MgZn2S3 [R3m] was studied in PET-OMat-S+D3(BJ) (machine-learned potential), where its average lattice thermal conductivity at 300 K equals 15.63 W/(m K), its lattice thermal conductivity perpendicular to the c axis at 300 K equals 17.11 W/(m K), its lattice thermal conductivity parallel to c (300 K) equals 12.67 W/(m K) and its directionally averaged lattice thermal conductivity at 300 K without isotope scattering equals 16.31 W/(m K). CrIr5 [P-62m] was studied in r2SCAN meta-GGA, where its softest optical mode frequency at q = 0 (negative if unstable) equals 125.5 cm-1. LiAlSe2O8 [C2/m] was studied in SevenNet-0 (machine-learned potential), where its softest optical mode frequency at q = 0 (negative if unstable) equals -62.28 cm-1. Within r2SCAN meta-GGA, Cu$_2$SiS$_2$Te [Imm2] (under 16 GPa) (remark: doubtful) is found to have an ε$_∞$ (isotropic average) of 9.192 and an orientationally averaged refractive index in the long-wavelength limit of 3.032. Ti2Fe3P2 [R3m] was studied in DFT (PBEsol) (remark: doubtful: two programs disagree under PBEsol), where its m$_e$* equals 1.34 m_0. Within r2SCAN meta-GGA, scheelite-type CaMoO4 [I41/a] (+3% biaxial strain in the (110) plane, other dimensions held) is found to have a softest optical mode frequency at q = 0 (negative if unstable) of 109.3 cm-1, an ε$_∞$ (isotropic average) of 3.587 and an orientationally averaged refractive index in the long-wavelength limit of 1.894. In experiments on unstrained CaMoO4 (powellite, tetragonal, I41/a), the refractive index is 1.974 (at 589 nm). Sr$_2$Cu$_2$MgO$_2$Se$_2$ [I4/mmm] was studied in HSE06 hybrid DFT (remark: without LO-TO splitting), where its highest phonon wavenumber at q = 0 (without LO–TO splitting) equals 541 cm-1. 3R-MoS$_2$ [R3m] (+3% strain applied along the [11$\bar{2}$0] axis) was studied in SevenNet-0+D3(BJ) (machine-learned potential) (remark: without LO-TO splitting), where its highest phonon wavenumber at q = 0 (without LO–TO splitting) equals 420 cm-1. In the lab, unstrained MoS2 (P63/mmc) shows a highest zone-centre phonon of 470 cm⁻¹ (300 K, infrared reflectivity). Within DFT (PBEsol), rhombohedral CdSnO$_3$ is found to have a mean atomic volume of 13 Å^3/atom. CuCdAlS$_3$ [Cm] (ε$_{biax}$ = +2% in the (001) plane, all other strains zero) was studied in HSE06 hybrid DFT, where its theoretical band gap equals 1.8 eV. wurtzite ZnSe ((10$\bar{1}$0) plane strained biaxially by -4.5%) was studied in PBEsol+D3(BJ) (remark: without LO-TO splitting), where its highest phonon wavenumber at q = 0 (without LO–TO splitting) equals 255 cm-1. Measurements on unstrained ZnSe (zincblende, F-43m) find a highest zone-centre phonon of 207 cm⁻¹ (Raman scattering). MgCd$_2$S$_2$Se [I$\bar{4}$m2] ((001) plane strained biaxially by +2.4%) was studied in r2SCAN0, where its theoretical band gap equals 3.4 eV. Within r2SCAN+rVV10+SOC, Na$_2$SrGeBr$_6$ [R3] (lattice fixed to that of Na$_2$SrSnBr$_6$) is found to have a theoretical E$_g$ (direct) of 3.869 eV. AuAlS$_2$ [Pccm] was studied in r2SCAN+rVV10+SOC, where its mean atomic volume equals 22 Å^3/atom. Within DFT (PBEsol), Y6InSnC2 [Fm-3m] (on the lattice of Y6SnGeC2) (remark: without LO-TO splitting) is found to have a highest phonon wavenumber at q = 0 (without LO–TO splitting) of 508 cm-1. Pt$_2$In$_2$Sn [P$\bar{3}$m1] was studied in r2SCAN meta-GGA, where its ρλ along the c-axis equals 29.49 10⁻¹⁶ Ω m². Ba$_3$HfZrTiO$_9$ [P3m1] (ε$_{biax}$ = +2% in the (0001) plane, all other strains zero) was studied in HSE06 hybrid DFT, where its softest optical mode frequency at q = 0 (negative if unstable) equals -47.53 cm-1. In$_3$Ga$_2$AsBi$_4$ [Imm2] (lattice fixed to that of In$_3$Ga$_2$AsSb$_4$) was studied in DFT (PBEsol), where its electronic density of states near the Fermi level (within about 0.2 eV) equals 0.079 states/eV per atom. Cu$_2$SnSb [R3m] was studied in DFT (PBEsol), where its electronic density of states near the Fermi level (within about 0.2 eV) equals 0.407 states/eV per atom, its mean Fermi velocity ⟨v$_F$⟩ equals 9.552 10⁵ m/s, its direction-averaged Drude plasma frequency equals 7.430 eV, its ħω_p,ab equals 7.238 eV, its free-carrier plasma energy in the c direction equals 7.800 eV and its ⟨ρλ⟩ (orientational average) equals 9.113 10⁻¹⁶ Ω m². SrPb$_2$SnTe$_4$ [P4/mmm] was studied in MACE-MPA-0 (machine-learned potential), where its incompressibility equals 38 GPa. GeBiSe$_3$ [P$\bar{3}$1m] was studied in optPBE-vdW, where its enthalpy of formation equals -0.3 eV/atom. hexagonal MgB$_2$ was studied in r2SCAN meta-GGA, where its mean atomic volume equals 10 Å^3/atom. Experimentally, it has a volume of 9.68 Å³/atom (diffraction). Within SevenNet-l3i5 (machine-learned potential), Sc$_4$N$_2$O$_3$ [C2/m] is found to have an enthalpy of formation of -2.7 eV/atom. Within DFT-LDA, LaScGa2 [P4/mmm] (-1% uniaxial strain along [001]) is found to have an electronic density of states near the Fermi level (within about 0.2 eV) of 0.593 states/eV per atom, a mean Fermi velocity ⟨v$_F$⟩ of 3.664 10⁵ m/s, a strain energy of 0.617 meV per atom and a stress along the uniaxial loading direction (positive for tension) of -0.889 GPa.